Computed values

CuCNSe in R3m, rhombohedral | DFT (r2SCAN) | calculated direct gap Eg,dir: 2.436 eV
wurtzite Si0.5Ge0.5 | hybrid DFT (HSE06) | calculated direct gap Eg,dir: 1.143 eV
BiSH in P4/nmm, tetragonal | DFT (PBE) | calculated direct gap Eg,dir: 1.414 eV
BaSr2Ti3O9 in P4/mmm | hybrid DFT (HSE06) | calculated direct gap Eg,dir: 3.518 eV
TiSiC2 in R3m, +1% biaxial strain in the (0001) plane | DFT (r2SCAN) | calculated direct gap Eg,dir: 1.684 eV
GaScInN3 in P3m1, trigonal | hybrid DFT (HSE06) | calculated direct gap Eg,dir: 2.675 eV
magnesium germanium nitride in R3m, rhombohedral | PBE0@PBE | calculated direct gap Eg,dir: 2.143 eV; vs experiment: MgGeN2 (Pna21): band gap 4.28 eV (film, optical transmittance)
In4GaScN6 in Cm, monoclinic, at the lattice parameters of In4GaAlN6 | hybrid DFT (HSE06) | calculated direct gap Eg,dir: 2.194 eV
ordered In0.5Ga0.5S0.375Se0.625 in P3m1, trigonal, [1-100]–[0001] shear strain: +2.25% | PBE+D3(BJ) | calculated direct gap Eg,dir: 0.595 eV
BaPbZr2O6 in P4/mmm, tetragonal | GW (G0W0 from PBE) | calculated direct gap Eg,dir: 4.503 eV
bismuth selenide in Pnma, orthorhombic, pressure: 6 GPa | r²SCAN+rVV10 | calculated direct gap Eg,dir: 0.906 eV; vs experiment: Bi2Se3 (tetradymite, R-3m) at ambient pressure: band gap 0.27 eV (298 K)
potassium lutetium sulfide in R-3m, rhombohedral | HSE06@PBE | calculated direct gap Eg,dir: 4.350 eV
Hf3ZrO8 in Pmm2, +1% uniaxial strain along [001] | HSE06@PBE | calculated direct gap Eg,dir: 6.521 eV
ordered WSe1.75Te0.25 in Pm, monoclinic | HSE06@PBE | calculated direct gap Eg,dir: 1.557 eV
Cd2ZnTe3 in Imm2 | HSE06@PBE | calculated direct gap Eg,dir: 1.601 eV
thallium tetrafluoroaluminate in P4/mmm, tetragonal, +3% uniaxial deformation along [001] | DFT (PBEsol) | calculated direct gap Eg,dir: 4.214 eV
cadmium zirconate in R3c, rhombohedral, (10-10) in-plane biaxial strain of +0.5% | DFT (LDA) | calculated direct gap Eg,dir: 2.501 eV
PbSi2N4 in Pm, monoclinic | PBE0@PBE | calculated direct gap Eg,dir: 2.643 eV
LaLuY2O6 in Pm, monoclinic, -3% uniaxial deformation along [010] | WC | calculated direct gap Eg,dir: 3.713 eV
antimony sulfoiodide in P2_1/m, monoclinic | GW (G0W0 from PBE) | calculated direct gap Eg,dir: 2.193 eV; vs experiment: SbSI (phase not stated): smallest direct gap 2.03 eV (thermoabsorption)
WSSe in P3m1, trigonal | HSE06@PBE | calculated direct gap Eg,dir: 1.471 eV; vs experiment: WSSe (alloy, P63/mmc): optical gap 1.77 eV (1 layer, micro-photoluminescence peak)
YSc4InN6 in Cm, +2% biaxial strain in the (100) plane | DFT (r2SCAN) | calculated direct gap Eg,dir: 0.985 eV
cubic perovskite yttrium orthoaluminate | PBE0@PBE | calculated direct gap Eg,dir: 6.058 eV
CaPbAl4S8 in P422, tetragonal | HSE06@PBE | calculated direct gap Eg,dir: 4.301 eV